Simulation summary

With a learned potential, quasi-harmonic to first order, on a structure that the potential relaxed and DFT didn't, we obtain for LiNi<sub>4</sub>In (space group F-43m) a thermal expansion along c at 300 K by a learned potential of 13.0 10⁻⁶/K.
With DFT (r2SCAN), we obtain for Hf2N2Se (space group Immm) an electronic permittivity of 7.47, a lowest optical vibration at Γ of 55 cm⁻¹, a highest vibration at Γ, with the longitudinal shift of 713 cm⁻¹ and a mean frequency of the polar vibrations of 146 cm⁻¹.
Calculations on Fe2P-type Pt2Ge (space group P-62m) with r²SCAN, for the best-conducting or the mean polarisation yield an energy of the lowest plasmon for the best-conducting or the mean polarisation of 15.52 eV.
With rev-vdW-DF2, we obtain for α-GeSe a net moment of 0.00 μB/atom.
With DFT-PBEsol, we obtain for BaPd2Al2 (space group I4/mmm) a density of 6.40 g/cm³ and a states at Fermi level of 0.50 per eV per atom.
Calculations on Co<sub>2</sub>Ni<sub>2</sub>CuBe<sub>2</sub> (space group I4/mmm) with DFT (r2SCAN) (remark: the magnetic order is undecided) yield a largest atomic moment of 1.57 μB, a magnetisation of 0.56 T, a size of the spin polarisation at Fermi level of 39 % and a lead of parallel spins over the best other order of 0.0 meV per magnetic atom.
With DFT (r2SCAN), we obtain for LiMg<sub>2</sub> (space group I4/mmm) a density of 1.48 g/cm³, an energy above competing phases of -10 meV/atom, a cohesive energy of 1.72 eV/atom and a states at Fermi level of 0.30 per eV per atom.
With GW (G₀W₀@r²SCAN), we obtain for CaZn<sub>2</sub>As<sub>2</sub> (space group P-3m1) a computed band gap of 1.45 eV.
Calculations on Ba<sub>2</sub>Pd<sub>2</sub>Hg (space group Immm) with r²SCAN+rVV10 yield a density of 8.45 g/cm³, an energy above competing phases of 50 meV/atom, a cohesive energy of 3.40 eV/atom and a states at Fermi level of 0.71 per eV per atom.
With DFT-PBEsol, we obtain for Na<sub>2</sub>MgP (space group P4/nmm) a volume of 24.9 Å³/atom.
With r²SCAN+rVV10, we obtain for LiGeBr<sub>3</sub> (space group R-3) an energy of formation of -1.00 eV/atom.
Calculations on Ga<sub>2</sub>GeSe<sub>4</sub> (space group R-3m) with r²SCAN+D4 yield a density of 5.06 g/cm³.
Calculations on B1 HoN with DFT (r2SCAN) yield a volume of 14.3 Å³/atom. In experiments on HoN (Fm-3m), the volume is 14.44 Å³/atom (diffraction).
Calculations on LaGaSb<sub>2</sub> (space group C222<sub>1</sub>) with DFT (r2SCAN) yield an energy of formation of -0.82 eV/atom.
With r²SCAN+U, we obtain for YNiO3 (space group P21/c) a net moment of 0.20 μB/atom.
With r²SCAN+rVV10, we obtain for Na<sub>2</sub>BiCuCl<sub>6</sub> (space group R3) a net moment of 0.00 μB/atom.
With DFT-PBEsol, we obtain for AcAl2Si2 (space group P-3m1) a net moment of 0.00 μB/atom.
With hybrid DFT (HSE06), we obtain for LiMg<sub>2</sub>Ta<sub>3</sub>O<sub>10</sub> (space group Amm2) a volume of 12.2 Å³/atom.
Calculations on cotunnite-type SnCl<sub>2</sub> with r²SCAN, of the electrons alone yield a refractive index of 2.084 and a birefringence of 0.256.
With PBE, for the best-conducting or the mean polarisation, we obtain for ZnPdCl<sub>5</sub> (space group I-4) (wavelength: 633, thickness: 10) an energy of the lowest plasmon for the best-conducting or the mean polarisation of 2.54 eV.
With r²SCAN, of the electrons alone, at long wavelengths, we obtain for Na3BN2 (space group P42/mnm) a refractive index of 1.774 and a birefringence of 0.064.
With scattering in proportion to the density of states in r²SCAN with spin-orbit coupling, we obtain for BaBe2P2 (space group I4/mmm) (temperature: 600, doping: 20) a Seebeck coefficient with 10²⁰ electrons per cm³ at 600 K, with scattering in proportion to the density of states of -135 μV/K and a Seebeck coefficient with 10²⁰ holes per cm³ at 600 K, with scattering in proportion to the density of states of 107 μV/K.
Calculations on Cs<sub>2</sub>RbBeI<sub>5</sub> (space group I4/mcm) with r²SCAN+rVV10 yield a density of 4.23 g/cm³ and a cohesive energy of 2.92 eV/atom.
With DFT (r2SCAN), we obtain for Ca5Pd2 (space group C2/c) a density of 3.26 g/cm³, an energy above competing phases of -4 meV/atom, a cohesive energy of 3.14 eV/atom and a states at Fermi level of 0.57 per eV per atom.
With hybrid DFT (HSE06), we obtain for Ca(SCN)<sub>2</sub> (space group C2/c) a net moment of 0.00 μB/atom.
With r²SCAN+D4, we obtain for AlSbI<sub>6</sub> (space group C2/m) a density of 4.31 g/cm³ and an energy above competing phases of 2 meV/atom. Experimentally, AlSbI6 (monoclinic) has a density of 4.39 g/cm³ (calculated from X-ray cell).
Calculations on Zr<sub>5</sub>GaSn<sub>3</sub> (space group P6<sub>3</sub>/mcm) with DFT (r2SCAN) yield an energy of formation of -0.72 eV/atom.
With r²SCAN, for the best-conducting or the mean polarisation, we obtain for LiPtCd<sub>2</sub> (space group Fm-3m) (remark: above a zero of ε1 at 6.42 eV that is too damped to count) an energy of the lowest plasmon for the best-conducting or the mean polarisation of 11.50 eV.
With rev-vdW-DF2, we obtain for ordered NbSe<sub>1.5</sub>S<sub>1.5</sub> (space group Pm) an energy of formation of -0.79 eV/atom.
With DFT (r2SCAN), we obtain for La<sub>3</sub>ScAl<sub>2</sub>H<sub>18</sub> (space group P-3) a volume of 9.9 Å³/atom.
Calculations on K2MgF4 (space group I4/mmm) with DFT (r2SCAN) yield an electronic permittivity of 1.97.
Calculations on CdSb<sub>2</sub>O<sub>6</sub> (space group P-31m) with an optimally tuned hybrid (PBE-based, with a spin-orbit correction) yield a computed excess of the least direct gap over the band gap, by the optimally tuned hybrid of 0.36 eV.